Calculated properties

crystal & space group & functional & result & experimental value \\
\hline
Nb3PdAu & #107 & r2SCAN meta-GGA & phonon contribution to the resistivity at T = 300 K along the best-conducting axis 18.57 micro-ohm cm; ratio of the resistivity along the least conductive direction to that along the most conductive 1.91; electrical resistivity due to phonon scattering at 77 K, calculated with Ziman's formula and the r2SCAN functional 3.53 micro-ohm cm; phonon-limited (1/ρ)(dρ/dT) at T = 300 K from r2SCAN 0.36 % per K; electron transport lifetime τtr at 300 K (Drude model, r2SCAN) 12.6 fs; Drude plasma frequency calculated with r2SCAN 4.19 eV & - \\
Pd3Be2 & I4/mmm & GGA-PBEsol & phonon contribution to the resistivity at T = 300 K along the best-conducting axis 4.02 micro-ohm cm; ratio of the resistivity along the least conductive direction to that along the most conductive 1.42; ρph(77 K) from Ziman's resistivity formula 0.56 micro-ohm cm; phonon-limited temperature coefficient of resistivity α (300 K) 0.40 % per K; Drude relaxation time at 300 K 24.6 fs; plasma frequency (PBEsol) 6.69 eV & - \\
iridium ditelluride & #164 & r2SCAN meta-GGA & phonon contribution to the resistivity at T = 300 K along the best-conducting axis 37.63 micro-ohm cm; ratio of the resistivity along the least conductive direction to that along the most conductive 2.08; electrical resistivity due to phonon scattering at 77 K, calculated with Ziman's formula and the r2SCAN functional 9.22 micro-ohm cm; phonon-limited (1/ρ)(dρ/dT) at T = 300 K from r2SCAN 0.346 % per K; electron transport lifetime τtr at 300 K (Drude model, r2SCAN) 4.8 fs; Drude plasma frequency calculated with r2SCAN 4.76 eV & plasma energy 4.84 eV (roughly, in the basal plane, at 300 K, by optical reflectance, on a single crystal) \\
MgPd2Cd & #123 & GGA-PBEsol & phonon contribution to the resistivity at T = 300 K along the best-conducting axis 3.58 micro-ohm cm; ratio of the resistivity along the least conductive direction to that along the most conductive 1.80; ρph(77 K) from Ziman's resistivity formula 0.95 micro-ohm cm; Drude relaxation time at 300 K 30.4 fs; plasma frequency (PBEsol) 5.62 eV; 300 K nanowire resistivity for a square cross section 8 nm on a side 14.2 micro-ohm cm & - \\